DFT results

Formula & Space group & Case & Method & Result & experiment \\
\hline
BaAg$_{2}$SnS$_{4}$ & I222 & uniaxial strain ∥ [010]: -1.2% & DFT (PBEsol) & mean atomic volume 24 Å^3/atom & unstrained BaAg2SnS4 (I222): volume = 24.78 Å³/atom (diffraction) \\
ZnIn$_{2}$SnO$_{6}$ & R3 & - & LDA (VWN) & hole conductivity effective mass (directional harmonic mean) 1.915 mₑ & - \\
Ba$_{2}$AgAuO$_{4}$ & C2/m & applied [100]–[001] shear of +3.38% & DFT (r2SCAN) & minimum optical phonon frequency ω$_{min}$ at the Γ point (imaginary modes negative) 41.79 cm-1 & - \\
SrLa$_{2}$Au & P4mm & - & SG4 & mean atomic volume 33 Å^3/atom & - \\